Calculated properties

At the r2SCAN meta-GGA level, Mo$_2$ZrCN$_2$ (I4mm) shows a heat of formation of -0.7 eV/atom. According to MS-B86bl, AlAg$_3$B$_8$ (P6/mmm) (on the lattice of Mg3AlB8) has a N(E) within ~0.4 eV of E$_F$ of 0.228 states/eV per atom. According to HSE12s, Cu$_3$Au (Pmm2) (on the lattice of AuAg3) has a N(E) within ~0.2 eV of E$_F$ of 0.232 states/eV per atom and an average v$_F$ of 12.21 10⁵ m/s. According to r2SCAN+D3(BJ), Pt$_2$ZrS$_2$Se$_4$ (P3m1) (+1.5% shear strain between [11-20] and [1-100]) (remark: without LO-TO splitting) has a highest phonon wavenumber at q = 0 (without LO–TO splitting) of 325 cm-1. According to SOGGA, K3Na3SbAs2H3 (R3) (remark: doubtful: it includes the strain energy of another functional's geometry) has a heat of formation of -0.3 eV/atom. Experimentally, Al0.75Ga0.25N (alloy, P63mc) has an electron mobility of 26 cm²/(V s) (film, doped, 5.6e+18 carriers per cm³, 295 K, Hall mobility, Hall effect). According to PBEsol on HSE06 bands + SOC, Al$_3$GaN$_4$ (Amm2) (+2% uniaxial strain along [100]) has a directionally averaged electron mobility at 300 K of 573.8 cm²/Vs, a μ$_n$ (∥ stress, 300 K) of 685.3 cm²/Vs, a μ$_n$ (⊥ stress, avg., 300 K) of 518.1 cm²/Vs, a μ$_h$ (300 K, directional average) of 35.50 cm²/Vs, a hole mobility parallel to the applied stress at 300 K of 25.41 cm²/Vs and a mean hole mobility transverse to the applied stress at 300 K of 40.55 cm²/Vs. At the r2SCAN-L level, BGa4P4Sb (R3m) shows a N(E) within ~0.2 eV of E$_F$ of 0.078 states/eV per atom. According to DFT (PBEsol), Ti$_2$Zr$_3$Zn (P4/mmm) has a bulk modulus B$_0$ of 104 GPa.